Simulation summary

## LaPd2 (space group Fd-3m)
PBE results
cell volume per atom: 20 Å3/atom

## tetragonal (P4H4)(NH3)4 (space group I-4)
r²SCAN+D4 results
cell volume per atom: 11 Å3/atom

## As4Se3 (space group Pnma)
r²SCAN+D4 results
cell volume per atom: 30 Å3/atom

## CoReO4 (space group C2/m)
r²SCAN+U+rVV10 results
cell volume per atom: 11 Å3/atom

## hexagonal vanadium(III) bromide (space group P63/mcm)
r²SCAN+U results
cell volume per atom: 31 Å3/atom

## tetragonal bismuth vanadate (space group P4/nbm)
PBE results
cell volume per atom: 13 Å3/atom
lab value: BiVO4 (Pbcn): volume 13.51 Å³/atom (diffraction)

## orthorhombic CaPdCd2 intermetallic (space group Cmcm)
r²SCAN results
cell volume per atom: 22 Å3/atom

## UTi4N5 (space group R-3m)
r²SCAN results
cell volume per atom: 10 Å3/atom

## CsLuF4 (space group P-3m1)
HSE06 results
cell volume per atom: 18 Å3/atom

## SrV2O6 (space group Cmce), no spin
r²SCAN+rVV10 results
cell volume per atom: 16 Å3/atom
lab value: SrV2O6 (Pnma): volume 12.49 Å³/atom (diffraction)

## orthorhombic La3Pt4Zn4 intermetallic (space group Immm)
PBE results
cell volume per atom: 21 Å3/atom

## monoclinic KBaLaTeO6 (space group P21)
r²SCAN results
cell volume per atom: 16 Å3/atom

## orthorhombic Cs2CuAuF8 (cesium copper gold fluoride) (space group Immm)
r²SCAN results
cell volume per atom: 18 Å3/atom

## orthorhombic Be2FeF7 (beryllium iron fluoride) (space group Cmmm)
r²SCAN+U results
cell volume per atom: 17 Å3/atom

## LiLaO2 (space group P4/nmm)
r²SCAN results
cell volume per atom: 13 Å3/atom

## monoclinic Ni5O8 (nickel oxide) (space group C2/c)
r²SCAN+U results
cell volume per atom: 10 Å3/atom